DFT results

[r2SCAN] manganese phosphorus triselenide (space group R-3, no. 148): calculated E_g^dir = 1.72 eV; vs expt.: band gap 2.5 eV